## rutile GeO2 (space group P4_2/mnm, tetragonal), uniaxially strained by -3.6% along [001]
GW (G₀W₀@PBE) results
theoretical minimum vertical band gap: 4.165 eV
lab value: unstrained GeO2 (rutile, P42/mnm): band gap 4.68 eV

## Ti3TaSi4 (space group Pmmm, orthorhombic), (001)-plane biaxial strain: +4.5%
DFT (PBE) results
N(E) within ~0.2 eV of EF: 0.604 states/eV per atom

## Al2CuCo (space group Cmme, orthorhombic), (001)-plane biaxial strain: +3%
PET-OMAD-S (machine-learned potential) results
strain-induced change in total energy: 22.39 meV/atom
⟨σ∥⟩ (tension positive): 9.330 GPa

## AlGaSc2 (space group Cmmm, orthorhombic), under biaxial strain of +2.4% in the (100) plane, other dimensions fixed
DFT (PBE) results
mean nearest-neighbour (NN) spacing: 3.000 angstrom
shortest Ga–neighbor distance in the first coordination shell: 3.000 angstrom
maximum distance from Ga to its first-shell neighbors: 3.220 angstrom

## Bi2NbTa (space group Imm2, orthorhombic)
DFT (r2SCAN) results
bulk modulus K: 121 GPa

## SnZnS2 (space group Pm, monoclinic)
DFT (PBEsol) results
harmonic mean of the directional hole effective masses: 0.477 m_e
G_Hill: 10.33 GPa
polycrystalline Young's modulus (Hill): 28.78 GPa

## Ge3C (space group P3m1), at 4 GPa
DFT (PBE) results
average volume per atom: 17.1 Å3/atom

## soda niter (NaNO3)
DFT (PBEsol) results
average volume per atom: 12.4 Å3/atom
lab value: volume 12.69 Å³/atom (diffraction)

## NiPtRu2Si4 (space group Pm, monoclinic)
DFT (PBE) results
lattice parameter along the a axis: 5.534 angstrom
lattice constant b: 3.119 angstrom
c-axis length: 6.336 angstrom
density ρ: 8.627 g/cm^3
mean nearest-neighbour (NN) spacing: 2.391 angstrom
β angle of the conventional unit cell: 90.22 degrees

## MoZrTi2C4 (space group C2/m, monoclinic)
DFT (LDA) results
N(E) within ~0.2 eV of EF: 0.348 states/eV per atom

## Hf2N2O (space group Cm, monoclinic)
PBE0@PBE results
theoretical bandgap: 3.78 eV

## Pb2SeTe (space group P4mm), +0.5% uniaxial strain along [001]
DFT (r2SCAN) results
average volume per atom: 32.8 Å3/atom

## ZrO2 (space group P42/nmc), +4.5% shear strain between [001] and [100]
PET-OMat-S (machine-learned potential) results
remark: without LO-TO splitting
highest phonon wavenumber at q = 0 (without LO–TO splitting): 626 1/cm
lab value: unstrained ZrO2 (tetragonal, P42/nmc): highest zone-centre phonon 648 cm⁻¹ (powder, Raman spectroscopy)

## PbSiN2 (space group P3m1)
PBE+D3(BJ) results
remark: doubtful
me*: 0.58 m_e

## CdZnTe2 (space group P3m1), -0.75% biaxial strain in the (0001) plane
bond-order (force field) results
strain-induced change in total energy: 0.477 meV/atom
⟨σ∥⟩ (tension positive): -0.448 GPa

## GaInO3 (space group R3c, rhombohedral), (0001)-plane biaxial strain: +0.8%
DFT (r2SCAN) results
theoretical minimum vertical band gap: 2.423 eV
lab value: unstrained GaInO3 (β-Ga2O3 type, C2/m): band gap 3.3 eV (approximate)

## B3As2Sb (space group P3m1)
DFT (PBEsol) results
lattice parameter along the a axis: 3.491 angstrom
c-axis length: 8.564 angstrom
density ρ: 5.585 g/cm^3
mean nearest-neighbour (NN) spacing: 2.091 angstrom
shortest As–neighbor distance in the first coordination shell: 2.049 angstrom
maximum distance from As to its first-shell neighbors: 2.123 angstrom

## Ge2SbInO5 (space group P3m1, trigonal)
rev-vdW-DF2 results
density ρ: 5.370 g/cm^3
mean nearest-neighbour (NN) spacing: 2.092 angstrom
lattice parameter along the a axis: 3.384 angstrom
c-axis length: 14.40 angstrom
mean distance d_avg of the 3 nearest atoms from the In site: 2.428 angstrom

## ZnHg3Te4 (space group P-4m2, tetragonal), (001)-plane biaxial strain: +1.2%
DFT (LDA) results
average volume per atom: 32.1 Å3/atom

## Co2ThH2 (space group P6/mmm, hexagonal)
DFT (r2SCAN) results
density ρ: 10.55 g/cm^3
mean nearest-neighbour (NN) spacing: 1.949 angstrom
lattice parameter along the a axis: 4.178 angstrom
c-axis length: 3.665 angstrom
mean distance d_avg of the 2 nearest atoms from the Co site: 1.833 angstrom

## Pt7NiGe3Si5 (space group Pm), -2.4% biaxial strain in the (001) plane
DFT (r2SCAN) results
theoretical bandgap: 0.00 eV

## TiTaNbC3 (space group P-3m1), P-3m1 order with 33% unlike pairs
PET-OMat-S (machine-learned potential) results
average volume per atom: 11.0 Å3/atom

## NiCo2Fe3 (space group P4/mmm, tetragonal), applied [100]–[001] shear of +1.8%
DFT (r2SCAN) results
mean nearest-neighbour (NN) spacing: 2.436 angstrom
shortest Co–neighbor distance in the first coordination shell: 2.431 angstrom
maximum distance from Co to its first-shell neighbors: 2.858 angstrom

## Y2NiTiO6 (space group P21/c)
PBE+U results
maximum atom-resolved spin moment: 1.770 Bohr magnetons

## MoWS4, 2D slab, isotropic in-plane strain of +0.75%
GFN1-xTB (tight binding) results
harmonic mean of the directional hole effective masses: 1.087 m_e
strain-induced change in total energy: 1.295 meV/atom
mean normal membrane stress (tension positive): 0.895 N/m

## SnTiPb2O6 (space group Pmm2, orthorhombic), (001)-plane biaxial strain: -2.4%
DFT (PBEsol) results
strain-induced change in total energy: 8.354 meV/atom
⟨σ∥⟩ (tension positive): -2.713 GPa

## Sn4InPdAu2 (space group P2/m, monoclinic), (001)-plane biaxial strain: +1.5%
WC results
N(E) within ~0.2 eV of EF: 0.430 states/eV per atom

## wurtzite CdTe (space group P6_3mc, hexagonal), applied [0001]–[1-100] shear of +0.75%
Stillinger-Weber (force field) results
strain-induced change in total energy: 0.085 meV/atom
τ: 0.106 GPa

## NiRuSi4 (space group R-3m, rhombohedral), at a pressure of 8 GPa
DFT (LDA) results
theoretical bandgap: 0.00 eV

## Ga3AlAsSb3 (space group R3m), +3% biaxial strain in the (0001) plane
DFT (PBEsol) results
lattice parameter along the a axis: 4.379 angstrom
c-axis length: 40.98 angstrom
density ρ: 4.951 g/cm^3
mean nearest-neighbour (NN) spacing: 2.601 angstrom
shortest Ga–neighbor distance in the first coordination shell: 2.473 angstrom
maximum distance from Ga to its first-shell neighbors: 2.670 angstrom

## Cu2InGaO4 (space group P-3m1)
PBE+D4 results
average volume per atom: 12.5 Å3/atom

## SnGe4SSe4 (space group C2/m, monoclinic), (001)-plane biaxial strain: +1%
PET-OMAD-S (machine-learned potential) results
strain-induced change in total energy: 1.358 meV/atom
⟨σ∥⟩ (tension positive): 0.986 GPa